Simulation summary

Crystal	Symmetry	Case	Theory	Remark	Result	observed
Nb2VSi2	P4/mbm	neutral C interstitial, 30-atom cell	r²SCAN+SOC	-	electronic density of states near the Fermi level (within about 0.4 eV) 0.633 states/eV per atom	-
MnCo2Se6	C2/m	sheet, 2 layers	HISS	-	electronic density of states near the Fermi level (within about 0.2 eV) 0.278 states/eV per atom; max. atomic spin moment m_s 3.781 μB	-
CaZnOS (calcium zinc oxysulfide)	P6_3mc	(11-20) face, 3.7 Å film	HSE06 hybrid DFT	-	ionisation energy 6.3 eV	-
MoRh2 intermetallic	Pnma	(001) face, 4.1 Å film	DFT (PBEsol)	-	electronic density of states near the Fermi level (within about 0.2 eV) 1.071 states/eV per atom	-
Bi2SbTe4	Imma	-	AM05	-	electronic density of states near the Fermi level (within about 0.4 eV) 0.382 states/eV per atom	-
chalcopyrite MgSiAs2	I-42d	In substituting for Si, 1 in 16	rMS-RPBEl	-	calculated largest energy gap near the Fermi level 1.393 eV; calculated HOMO-LUMO energy gap ΔE_HL 0.000 eV	undoped MgSiAs2 (I-42d): band gap = 1.83 eV
FeIr3 intermetallic	Pm-3m	-	DFT-LDA	doubtful	max. atomic spin moment m_s 0.244 μB	-
IrRhPd	P-3m1	(10-10) surface, 7.0 Å film	HSE06 hybrid DFT	-	electronic density of states near the Fermi level (within about 0.2 eV) 0.812 states/eV per atom	-